DFT results

L12 Fe3Al was studied in r2SCAN (remark: without LO-TO splitting), where its maximum zone-center phonon frequency (no LO-TO splitting) equals 368 cm^-1.

Within PBE, rock-salt NbC (Fm-3m) (remark: without LO-TO splitting) is found to have a maximum zone-center phonon frequency (no LO-TO splitting) of 517 cm^-1. Experimentally, NbC (Fm-3m) has a zone-centre TO phonon of 17 THz, or 567 cm⁻¹ (zone-centre optical mode, TO and LO not distinguished).

Within PBE, cubic RbPbI3 (remark: without LO-TO splitting) is found to have a maximum zone-center phonon frequency (no LO-TO splitting) of 71 cm^-1.

marcasite-type RuAs2 (Pnnm, orthorhombic) (at 16 GPa) was studied in MACE-MPA-0 (machine-learned potential) (remark: without LO-TO splitting), where its maximum zone-center phonon frequency (no LO-TO splitting) equals 310 cm^-1.

rock-salt ZrC (Fm-3m) was studied in LDA (remark: without LO-TO splitting), where its maximum zone-center phonon frequency (no LO-TO splitting) equals 452 cm^-1. Experimentally, it has a zone-centre TO phonon of 13 THz, or 434 cm⁻¹ (zone-centre optical mode, TO and LO not distinguished).

Within PBE+D3(BJ), CaTiO2Cl2 (Pmm2) (remark: without LO-TO splitting) is found to have a maximum zone-center phonon frequency (no LO-TO splitting) of 563 cm^-1.

orthorhombic Ti-W compound TiW (Cmmm, orthorhombic) (-1.5% uniaxial strain along [010]) was studied in r2SCAN (remark: without LO-TO splitting), where its maximum zone-center phonon frequency (no LO-TO splitting) equals 241 cm^-1.

tetragonal Mn-Fe-Co-Ni compound MnFeCoNi9 (P4mm, tetragonal) was studied in PET-OMat-S (machine-learned potential) (remark: without LO-TO splitting), where its maximum zone-center phonon frequency (no LO-TO splitting) equals 283 cm^-1.

Within MACE-MPA-0 (machine-learned potential), orthorhombic lead zirconium tin oxide Pb2ZrSnO6 (Amm2, orthorhombic) (remark: without LO-TO splitting) is found to have a maximum zone-center phonon frequency (no LO-TO splitting) of 664 cm^-1.

zinc-blende GaAs was studied in PBE (remark: without LO-TO splitting), where its maximum zone-center phonon frequency (no LO-TO splitting) equals 252 cm^-1. Measurements on GaAs (F-43m) find a highest zone-centre phonon of 268.2 cm⁻¹ (far-infrared ellipsometry).

Within PBEsol, HfRe2 (P63/mmc) (+1.5% biaxial strain in the (0001) plane) (remark: without LO-TO splitting) is found to have a maximum zone-center phonon frequency (no LO-TO splitting) of 241 cm^-1.

Within MACE-MPA-0 (machine-learned potential), monoclinic indium gallium aluminum sulfide InGaAl2S6 (Cm, monoclinic) (remark: without LO-TO splitting) is found to have a maximum zone-center phonon frequency (no LO-TO splitting) of 443 cm^-1.